Calculated properties

At the r2SCAN level, tin(II) sulfide (space group #187) shows an average volume per atom of 24.5 Å³/atom. Experimentally, SnS (Pnma) has a volume of 24.19 Å³/atom (diffraction).
According to WC, Hf2Co6B (space group #225) has an average volume per atom of 11.6 Å³/atom.
According to HSE06, Ba4Mg3Li (space group #123) has an average volume per atom of 42.7 Å³/atom.
According to PET-OMAD-S (machine-learned potential), W2AlInS8 (space group #8) has an average volume per atom of 19.0 Å³/atom.
At the TM level, La2ZnPtO6 (space group #148) shows an average volume per atom of 12.5 Å³/atom.
At the r²SCAN+SOC level, Ca2Al3Ga5 (space group #21) shows an average volume per atom of 19.8 Å³/atom.
At the MACE-MPA-0 (machine-learned potential) level, Si2CSn (space group Ama2) shows an average volume per atom of 17.5 Å³/atom.
According to MACE-MPA-0 (machine-learned potential), PdAgSn (space group P4/nmm) has an average volume per atom of 19.5 Å³/atom.
According to Stillinger-Weber (force field), Hg5S3Se2 (space group #8) (+2.4% uniaxial deformation along [010]) has an average volume per atom of 26.5 Å³/atom.
At the vdW-DF3-opt1 level, HfMo6P4 (space group P-6m2) shows an average volume per atom of 14.6 Å³/atom.
At the r2SCAN level, YZrPt6 (space group #123) shows an average volume per atom of 16.7 Å³/atom.
At the optB88-vdW level, Pd2CuSn (space group #123) (at p = 4 GPa) shows an average volume per atom of 15.9 Å³/atom.
At the MACE-MPA-0 (machine-learned potential) level, CdGa4Sb4S (space group #160) shows an average volume per atom of 29.2 Å³/atom.
At the PBEsol level, Ge7C (space group Pmm2) (+1% biaxial strain in the (010) plane) shows an average volume per atom of 20.1 Å³/atom.
According to SevenNet-0 (machine-learned potential), gallium tantalate (space group #44) has an average volume per atom of 11.3 Å³/atom.
According to PET-MAD-S 1.6 (machine-learned potential), LiBGeO4 (space group #82) ((110)-plane biaxial strain: +1%) has an average volume per atom of 10.1 Å³/atom. Experimentally, unstrained LiBGeO4 (I-4) has a volume of 9.99 Å³/atom (diffraction).
According to PBEsol, MgPd6Al (space group #123) has an average volume per atom of 14.6 Å³/atom.
At the PBEsol level, Ni8CuRhAl10 (space group #139) ((001)-plane biaxial strain: +4.5%) shows an average volume per atom of 12.4 Å³/atom.
At the HSE06 level, PbCdSnTe3 (space group #156) shows an average volume per atom of 31.5 Å³/atom.
According to PET-MAD-S 1.6 (machine-learned potential), AuZn5 (space group #123) has an average volume per atom of 14.9 Å³/atom.
According to PET-MAD-S 1.6 (machine-learned potential), Ag2SnSbSe4 (space group #10) has an average volume per atom of 23.6 Å³/atom.
At the r2SCAN level, Mn8Sn (space group #139) shows an average volume per atom of 11.6 Å³/atom.
At the HSE06 level, Rb4ZrTiSb4 (space group #23) shows an average volume per atom of 42.6 Å³/atom.
According to PBEsol, Co4Pd (space group #166) has an average volume per atom of 11.4 Å³/atom.